YH3O3 (P63/m): theory against experiment

Lattice constant c. Calculations give 3.454 Å with LDA. In the lab it is 3.547 Å (hexagonal), 3.53 Å (Y(OH)3 type) and 3.544 Å.

Lattice constant a. Calculations give 6.133 Å with LDA. In the lab it is 6.24 Å (Y(OH)3 type) and 6.268 Å (hexagonal).

Formation energy. Calculations give -2.298 eV/atom with LDA, -1.938 eV/atom with GGA-PBE and -2.103 eV/atom with MACE-MPA-0 (machine-learned potential). Experiment gives -1431 kJ/mol, or -2.119 eV/atom (formation enthalpy, hexagonal).